{"compound": "K4HfCO6", "space_group": "Imm2", "method": "DFT-r2SCAN", "remark": "doubtful", "harmonic mean of the directional hole effective masses [m₀]": 7.526}
{"compound": "SnWO5", "space_group": "#6", "method": "RPBE", "effective mass of electrons [m₀]": 0.66}
{"compound": "ordered In0.5Ga0.5AlO3", "space_group": "#146", "method": "SevenNet-0 (machine-learned potential)", "compression modulus [GPa]": 184}
{"compound": "zinc-blende GaSb", "space_group": "F-43m", "system": "-1.5% uniaxial strain along [110]", "method": "DFT-PBEsol", "calculated E_g [eV]": 0.00, "experiment": "unstrained GaSb (F-43m): band gap = 0.67 eV"}
{"compound": "Cu2O", "space_group": "Pn-3m", "method": "DFT (LDA)", "compression modulus [GPa]": 150, "experiment": "bulk modulus = 105.7 GPa (Cu2O type, 293 K, adiabatic, Hill average from single-crystal elastic constants, ultrasonic pulse)"}
{"compound": "Rb3FeF5", "space_group": "#127", "method": "DFT-r2SCAN", "largest local magnetic moment (spin contribution) [μ_B]": 3.700}
{"compound": "YSc5N6", "space_group": "#164", "method": "DFT (LDA)", "calculated E_g [eV]": 0.00}
{"compound": "InGaScAlO6", "space_group": "#8", "system": "+2.4% biaxial strain in the (001) plane, other dimensions held", "method": "BLYP", "effective mass of electrons [m₀]": 0.33}